Task: estimate the HSE result for the (001) facet of orthorhombic Mo6 Nb5 Ta1 [Immm] (13.5 Å film).
Answer: D(E) averaged from about 0.2 eV below to about 0.2 eV above EF 0.721 states/eV per atom

Q: What does r²SCAN give for the (100) facet of monoclinic Pd2 Pt8 Rh1 [C2/m] (6.8 Å film)?
A: The D(E) averaged from about 0.2 eV below to about 0.2 eV above EF is 1.569 states/eV per atom.

Task: estimate the optB88-vdW result for rhombohedral S1 Te1 Ti1 [R-3m].
Answer: D(E) averaged from about 0.2 eV below to about 0.2 eV above EF 0.409 states/eV per atom

Q: What does r²SCAN give for tetragonal In1 Sn2 [I4/mmm]?
A: The D(E) averaged from about 0.2 eV below to about 0.2 eV above EF is 0.499 states/eV per atom.

Task: estimate the r2SCAN+SOC result for the (010) facet of monoclinic Bi3 Se2 Te1 Y6 [C2/m] (6.4 Å film).
Answer: D(E) averaged from about 0.2 eV below to about 0.2 eV above EF 0.409 states/eV per atom

Task: estimate the HSE result for the (110) surface of V4Mo5 [I4/mmm] (12.9 Å film).
Answer: D(E) averaged from about 0.2 eV below to about 0.2 eV above EF 0.597 states/eV per atom

Q: What does DFT-LDA give for tetragonal Au2 Yb1 [I4/mmm]?
A: The D(E) averaged from about 0.2 eV below to about 0.2 eV above EF is 0.329 states/eV per atom and the average electron speed at the Fermi level is 7.156 10⁵ m/s.

Task: estimate the r²SCAN result for tetragonal Mg5 Zn4 [I4/mmm].
Answer: D(E) averaged from about 0.2 eV below to about 0.2 eV above EF 0.335 states/eV per atom

Task: estimate the HSE result for the (111) facet of cubic Ir3 W1 [Pm-3m] (4.5 Å film).
Answer: D(E) averaged from about 0.2 eV below to about 0.2 eV above EF 0.502 states/eV per atom

Q: What does DFT-LDA give for a (100) film of WCo2Ni (about 9 Å thick ({110} on the underlying tetragonal axes), with Pt for the outermost Co)?
A: The D(E) averaged from about 0.2 eV below to about 0.2 eV above EF is 1.131 states/eV per atom.

Task: estimate the PBEsol+SOC result for tetragonal Co1 Cr1 Pt2 [I4/mmm] (remark: not the ground state).
Answer: D(E) averaged from about 0.2 eV below to about 0.2 eV above EF 1.229 states/eV per atom, maximum site-projected spin moment 1.836 μB and maximum absolute local orbital moment 0.078 μB

Q: What does GGA-PBEsol give for the (100) facet of tetragonal Ag1 Ca1 Pd1 Si2 [I-4m2] (8.4 Å film) (remark: doubtful)?
A: The D(E) averaged from about 0.2 eV below to about 0.2 eV above EF is 0.504 states/eV per atom.

Q: What does DFT-LDA give for a nanosheet of monoclinic Nb1 Se4 Zr1 [P2/m] (2 layers)?
A: The D(E) averaged from about 0.2 eV below to about 0.2 eV above EF is 0.469 states/eV per atom.

Task: estimate the SOGGA result for a (010) slab of Ge1 Ni2 V1 (about 8 Å thick (on the ordered crystal's own axes), with Pd for the outermost Ni).
Answer: D(E) averaged from about 0.2 eV below to about 0.2 eV above EF 0.765 states/eV per atom

Task: estimate the DFT-LDA result for NpSe [Fm-3m].
Answer: D(E) averaged from about 0.2 eV below to about 0.2 eV above EF 3.917 states/eV per atom, average electron speed at the Fermi level 0.905 10⁵ m/s, spin polarization around the Fermi energy 84.32 % and maximum site-projected spin moment 3.546 μB
In experiments on NpSe (Fm-3m), the ordered moment is 1.3 μB (for Np).

Task: estimate the BEEF-vdW result for the (100) facet of tetragonal Cr1 Fe3 Ir4 [I4/mmm] (9.3 Å film) (remark: doubtful).
Answer: D(E) averaged from about 0.2 eV below to about 0.2 eV above EF 1.093 states/eV per atom, spin polarization around the Fermi energy -2.08 % and maximum site-projected spin moment 2.711 μB

Task: estimate the GGA-PBEsol result for a (110) film of Sc2NiGa (about 9 Å thick (on the ordered crystal's own axes), with Co for the outermost Ni).
Answer: D(E) averaged from about 0.2 eV below to about 0.2 eV above EF 0.821 states/eV per atom

Task: estimate the optB86b-vdW result for CaPt2AlSi [P4/nmm].
Answer: D(E) averaged from about 0.2 eV below to about 0.2 eV above EF 0.587 states/eV per atom

Q: What does r²SCAN give for the (100) facet of tetragonal Cu1 Pd2 Sc1 [I4/mmm] (8.0 Å film) (remark: doubtful)?
A: The D(E) averaged from about 0.2 eV below to about 0.2 eV above EF is 0.476 states/eV per atom.

Q: What does vdW-DF-cx give for the (110) facet of orthorhombic Al4 Au3 Ca2 Si2 [Cmmm] (4.1 Å film) (remark: doubtful)?
A: The D(E) averaged from about 0.2 eV below to about 0.2 eV above EF is 0.484 states/eV per atom.

Q: What does vdW-DF3-opt2 give for the (10-10) facet of trigonal Cu5 In4 Ni3 [P-3m1] (11.1 Å film)?
A: The D(E) averaged from about 0.2 eV below to about 0.2 eV above EF is 0.500 states/eV per atom.

Task: estimate the GGA-PBEsol result for a (001) slab of Ag3 Au4 In2 (about 8 Å thick (on the ordered crystal's own axes)) (remark: doubtful).
Answer: D(E) averaged from about 0.2 eV below to about 0.2 eV above EF 0.386 states/eV per atom

Task: estimate the mBEEF result for the (110) facet of monoclinic Au1 La8 Zn2 [C2/m] (10.0 Å film).
Answer: D(E) averaged from about 0.2 eV below to about 0.2 eV above EF 1.304 states/eV per atom

Task: estimate the r²SCAN result for the (100) surface of MoRh2Cu [I4/mmm] (7.7 Å film).
Answer: D(E) averaged from about 0.2 eV below to about 0.2 eV above EF 1.071 states/eV per atom

Q: What does GGA-PBEsol give for the (100) surface of Nb2MnSi2 [P4/mbm] (12.6 Å film) (remark: not the ground state)?
A: The D(E) averaged from about 0.2 eV below to about 0.2 eV above EF is 0.728 states/eV per atom, the spin polarization around the Fermi energy is 10.23 % and the maximum site-projected spin moment is 2.409 μB.

Task: estimate the r2SCAN+rVV10 result for the (101) surface of Fe5Ir [P4/mmm] (10.7 Å film).
Answer: D(E) averaged from about 0.2 eV below to about 0.2 eV above EF 0.564 states/eV per atom, spin polarization around the Fermi energy -41.62 % and maximum site-projected spin moment 3.308 μB

Task: estimate the BLYP result for Co3Ni [I4/mmm].
Answer: D(E) averaged from about 0.2 eV below to about 0.2 eV above EF 1.006 states/eV per atom, average electron speed at the Fermi level 3.151 10⁵ m/s, spin polarization around the Fermi energy -70.83 % and maximum site-projected spin moment 1.606 μB

Q: What does vdW-DF3-opt2 give for the (110) surface of ZrPdNiSn [F-43m] (6.8 Å film)?
A: The D(E) averaged from about 0.2 eV below to about 0.2 eV above EF is 0.850 states/eV per atom.

Q: What does r²SCAN give for the (100) facet of orthorhombic Al1 Au1 La1 [Imm2] (6.9 Å film)?
A: The D(E) averaged from about 0.2 eV below to about 0.2 eV above EF is 0.736 states/eV per atom.

Q: What does GGA-PBEsol give for the (110) facet of tetragonal Al5 Co4 Fe1 [P4/mmm] (6.0 Å film)?
A: The D(E) averaged from about 0.2 eV below to about 0.2 eV above EF is 0.836 states/eV per atom, the spin polarization around the Fermi energy is -23.42 % and the maximum site-projected spin moment is 2.075 μB.

Task: estimate the BLYP result for the (10-10) facet of hexagonal Au3 Cu2 In3 Pd1 [P-62m] (6.6 Å film).
Answer: D(E) averaged from about 0.2 eV below to about 0.2 eV above EF 0.420 states/eV per atom

Task: estimate the GGA-PBEsol result for the (001) facet of orthorhombic Co6 Fe1 Ni5 [Immm] (10.3 Å film).
Answer: D(E) averaged from about 0.2 eV below to about 0.2 eV above EF 1.248 states/eV per atom, spin polarization around the Fermi energy -70.01 % and maximum site-projected spin moment 2.521 μB